compound, symmetry, measured, method, volume per atom [Å³ per atom]
Sc-Nb-Ru compound ScNb2Ru3, "P-3m1, #164", -, r²SCAN, 15.8
rubidium aluminum titanium oxide (RbAlTiO4), "Pna21, #33", -, r²SCAN, 17.0
RhAsTe, "P213, #198", -, r2SCAN+D4, 19.7
cesium beryllium hydride (Cs3BeH5), "I4/mcm, #140", -, r2SCAN+rVV10, 20.7
PbCN2, "Pnma, #62", PbCN2 (Pna21): volume = 15.75 Å³/atom (diffraction), r²SCAN, 16.1
CsCl-type CaHg, -, -, r²SCAN, 26.5
Nb2NS2, "P-3m1, #164", -, r2SCAN+rVV10, 16.0
BaCdTeS, Cmc21, -, vdW-DF-cx, 30.4